First-principles data

Crystal  Space group  Case  Functional  Calculated lowest direct bandgap [eV]  experiment
SnSi5C6  P3m1  +1% uniaxial strain along [0001]  HSE06@PBE  3.371  -
yttrium orthoaluminate  R32, No. 155  uniaxial strain ε = +2.4% along [1$\bar{1}$00]  WC  4.063  -
antifluorite potassium telluride  -  [001], [110] shear strain component = +4.5%  B3PW91  3.638  -
sulphur  P3$_1$21, No. 152  -  r2SCAN  2.586  -
ordered Hf$_{0.5}$Ti$_{0.5}$O$_2$  P2$_1$, No. 4  -  HSEsol  4.049  -
ferroelectric orthorhombic hafnium dioxide  -  biaxially strained by +1.5% in the (001) plane  LAK  5.289  unstrained HfO2 (monoclinic, P21/c): smallest direct gap 5.61 eV (powder, 300 K, diffuse reflectance)
BiO$_4$Se$_2$Y$_3$  Amm2, No. 38  biaxially strained by +1% in the (010) plane  PBE0@PBE  3.672  -
BiSbTe3  -  sheet, +1.5% uniaxial strain in its plane, at right angles to a shortest lattice vector  PBEsol  0.918  -
Al$_2$As$_2$InSb  Imm2, No. 44  -  HSE06@PBE  0.908  -
AlBiO$_6$Sc$_2$  R3, No. 146  [11$\bar{2}$0], [0001] shear strain component = +4.5%  r²SCANh  3.634  -
ordered Cd$_{0.5}$Zn$_{0.5}$Se  P3m1, No. 156  -  LDA  0.577  Cd0.5Zn0.5Se (alloy, F-43m): band gap 2.1 eV (experimental value quoted from Adachi's 2009 compilation)
ordered WS$_{1.75}$Se$_{0.25}$  Pm, No. 6  biaxially strained by -2.4% in the (001) plane  HSE06@PBE  1.674  -
ordered CdSe$_{0.75}$Te$_{0.25}$  Pmm2, No. 25  -  r2SCAN  0.835  -
O$_5$TiW  I4mm, No. 107  in the HfWO$_5$ lattice  PBEsol  0.561  -
LuYO3  P3m1  +1% biaxial strain in the (0001) plane  PBEsol  4.378  -
BeCd$_4$Se$_2$Te$_3$  Cm, No. 8  uniaxial strain ε = -1% along [001]  HSE06@PBE  1.358  -
beta-YDS  C2/m, No. 12  uniaxial strain ε = +1% along [010]  PBEsol  4.796  -
Ba$_2$O$_6$ScTa  Pmm2, No. 25  biaxially strained by -3% in the (010) plane  RPBE  1.267  unstrained Ba2O6ScTa (Fm-3m): band gap 4.66 eV (powder, diffuse reflectance)
Cd$_3$Mg$_3$S$_5$Se  P3m1, No. 156  [1$\bar{1}$00], [11$\bar{2}$0] shear strain component = +6.75%  HSE06@PBE  2.391  -
SiSn  P-6m2  -  GW (G0W0 from PBE)  0.530  -
titania  P4$_2$/mnm, No. 136  in the SnO$_2$ lattice  PBE  1.526  unstrained TiO2 (anatase, I41/amd): smallest direct gap 3.98 eV (experiment quoted from earlier work)
t-selenium  -  -  HSE06@PBE  1.895  smallest direct gap 1.95 eV (at an unstated temperature)
Li6MgF8  Fm-3m  -  HSE06@PBE  10.74  -
gallium(II) sulfide  -  2D form  r2SCAN  3.189  -